Simulation summary

Task: estimate the LDA result for AlB2-type TaB2 in P6/mmm.
Answer: average volume per atom 8.9 Å³ per atom
In experiments on it, the volume is 8.90 Å³/atom (diffraction).